Calculated properties

[r2SCAN] SrMgPt₂Ge₂ (strontium magnesium platinum germanide) (space group P3̄m1, no. 164): states at Fermi level with spin-orbit coupling = 0.40 per eV per atom
[r2SCAN] Ru2P (space group Pnma): states at the Fermi level per eV per atom of its element (Ru 4d) = 0.93, states at the Fermi level per eV per atom of its element (P 3p) = 0.087
[r2SCAN] BaPm₂F₈ (barium promethium fluoride) (space group C2/m, no. 12): electron mass (at 25° from [101]) = 0.95 m_e, electron mass (at 3° from [10−1]) = 1.2 m_e, electron mass (along b) = 1.5 m_e
[r2SCAN] intermetallic AcNiZn₂ (space group Cmcm, no. 63): reflectance (450 nm) = 59 %, reflectance (550 nm) = 55 %, reflectance (633 nm) = 58 %, reflectance (650 nm) = 58 %
[r2SCAN] Sr₂Ni₄GeP₃ (space group P4̄m2, no. 115): elastic constant (C11) = 187 GPa, elastic constant (C12) = 60.1 GPa, elastic constant (C13) = 80.0 GPa, elastic constant (C33) = 164 GPa, elastic constant (C44) = 80.7 GPa, elastic constant (C66) = 47.4 GPa
[r²SCAN+rVV10] CeTbAgS₄ (cerium terbium silver sulfide) (space group Imma, no. 74): nearest neighbours (Ag–S) = 2.57 Å, nearest neighbours (Ce–S) = 2.71 Å, nearest neighbours (Tb–S) = 2.74 Å
[r2SCAN] PtTi₃Te₆ (platinum titanium telluride) (space group R3̄, no. 148): volume = 25.1 Å³ per atom
[r2SCAN] intermetallic Pd₆AuIn₈ (space group R3̄, no. 148): formation energy = -0.51 eV per atom
[r²SCAN+rVV10] HoZrSb (holmium zirconium antimonide) (space group I4/mmm, no. 139), 121Sb Mössbauer spectroscopy: isomer shift against InSb (Sb) = 2.15 mm/s, quadrupole coupling (Sb) = -0.90 mm/s, field gradient Vzz (Sb) = 2.05 ×10²¹ V/m², field gradient's asymmetry (Sb) = 0.00
[r²SCAN+rVV10] C₂H₆Br₃InSe (space group Pnma, no. 62): energy above hull = 43 meV/atom, cohesive energy = 3.43 eV/atom, density = 3.36 g/cm³
[r2SCAN] SrPd₅Si₃ (strontium palladium silicide) (space group Cmcm, no. 63): width of hyperbolic range = 0.00 eV, mean interband ε2 from 800 to 2500 nm = 37
[r2SCAN] Rb₂NbO₃F (space group I4mm, no. 107): nearest neighbours (Nb–O) = 1.81 Å, nearest neighbours (Nb–F) = 2.26 Å, nearest neighbours (Rb–F) = 2.83 Å
[r2SCAN] intermetallic NiRhPtGa (space group I4̄m2, no. 119): volume = 13.4 Å³ per atom
[r2SCAN] PtIrO₄ (platinum iridium oxide) (space group P2/m, no. 10): electrons per atom (filled shells, Pt 5d) = 7.6, band centre from the Fermi level (filled shells, Pt 5d) = -4.74 eV, electrons per atom (filled shells, Ir 5d) = 6.7, band centre from the Fermi level (filled shells, Ir 5d) = -3.84 eV, electrons per atom (filled shells, O 2p) = 4.9, band centre from the Fermi level (filled shells, O 2p) = -5.35 eV
[r²SCAN+U+rVV10] InV(BF₄)F₂ (space group P1, no. 1): quadrupole coupling size (V) = 4.81 MHz, highest NQR line (V) = 1.02 MHz, field gradient Vzz (B) = 0.192 ×10²¹ V/m², field gradient's asymmetry (B) = 0.42, quadrupole coupling size (B) = 0.188 MHz, highest NQR line (B) = 0.097 MHz
[r2SCAN] Ti₆ON (space group P3̄1c, no. 163): formation energy = -1.30 eV per atom
[r²SCAN+rVV10] Cs₂TlSbO₄ (space group I4̄, no. 82): calculated least direct gap = 3.06 eV, calculated band gap with spin-orbit coupling = 2.78 eV
[r2SCAN] SrCoC (space group P21/c): formation energy = 0.00 eV per atom
[r2SCAN] Na₂PdSeS (space group Cmc2₁, no. 36): nearest neighbours (Pd–S) = 2.38 Å, nearest neighbours (Pd–Se) = 2.47 Å, nearest neighbours (Na–S) = 2.84 Å, nearest neighbours (Na–Se) = 2.95 Å
[r2SCAN] intermetallic Sc₅Rh₄In (space group P4/mmm, no. 123): absorption of a small sphere in water (400 to 700 nm) = 20 μm²/μm³, absorption of a small sphere in water (700 to 1350 nm) = 6.4 μm²/μm³
[r²SCAN+rVV10] GaGeS (space group R-3m): electrons per atom (filled shells, Ga 4s) = 1.1, band centre from the valence band top (filled shells, Ga 4s) = -7.83 eV, electrons per atom (filled shells, Ga 4p) = 1.7, electrons per atom (filled shells, Ge 4s) = 1.2, band centre from the valence band top (filled shells, Ge 4s) = -9.34 eV, electrons per atom (filled shells, Ge 4p) = 2.8
[r²SCAN+rVV10] MgICl (space group P2₁/m, no. 11): nearest neighbours (Mg–Cl) = 2.50 Å, nearest neighbours (Mg–I) = 2.88 Å
[r2SCAN] Sc₃NbO (scandium niobium oxide) (space group Pm3̄m, no. 221): site moments (Nb) = 0.60 μB
[r2SCAN] HfCu2Zn10 (space group Fmmm): states at Fermi level with spin-orbit coupling = 0.23 per eV per atom, cohesive energy with spin-orbit coupling = 2.34 eV/atom
[r²SCAN+U] La₅FeRe₃O₁₆ (lanthanum iron rhenium oxide) (space group P1̄, no. 2): volume = 13.0 Å³ per atom; vs experiment: volume = 12.91 Å³/atom (diffraction)
[r2SCAN] ZrAl3-type Pd₃In (space group I4/mmm, no. 139): nearest neighbours (Pd–Pd) = 2.79 Å, nearest neighbours (Pd–In) = 2.80 Å
[HSE06] Ba2PtAs3 (space group Fmmm): calculated band gap with spin-orbit coupling = 0.00 eV
[r²SCAN+rVV10] C₈H₅N₅ (space group P1̄, no. 2): hole mass (along b) = 3.0 m_e, hole mass (at 3° from [10−1]) = 28 m_e
[HSE06] CeUZn₂Sb₂O₂ (space group P4mm, no. 99): calculated band gap = 0.32 eV
[r²SCAN+rVV10] intermetallic Ba₃MgGa (space group Cmcm, no. 63): states at the Fermi level per eV per atom of its element (Ba 5d) = 0.61, states at the Fermi level per eV per atom of its element (Ga 4s) = 0.021, states at the Fermi level per eV per atom of its element (Ga 4p) = 0.70
[r2SCAN] K₂Cu₃US₅ (potassium copper uranium sulfide) (space group Cmcm, no. 63): states at the Fermi level per eV per atom of its element (Cu 3d) = 0.26, states at the Fermi level per eV per atom of its element (U 6d) = 0.10, states at the Fermi level per eV per atom of its element (U 5f) = 1.48, states at the Fermi level per eV per atom of its element (S 3p) = 0.16
[r2SCAN] intermetallic YSc₅Mg₆ (space group Immm, no. 71): plasma frequency = 3.67 eV, rms Fermi velocity = 3.17 ×10⁵ m/s, resistivity times mean free path = 13.1 ×10⁻¹⁶ Ω m², lowest plasma frequency = 3.60 eV, highest plasma frequency = 3.72 eV, resistivity times mean free path along best axis = 12.7 ×10⁻¹⁶ Ω m²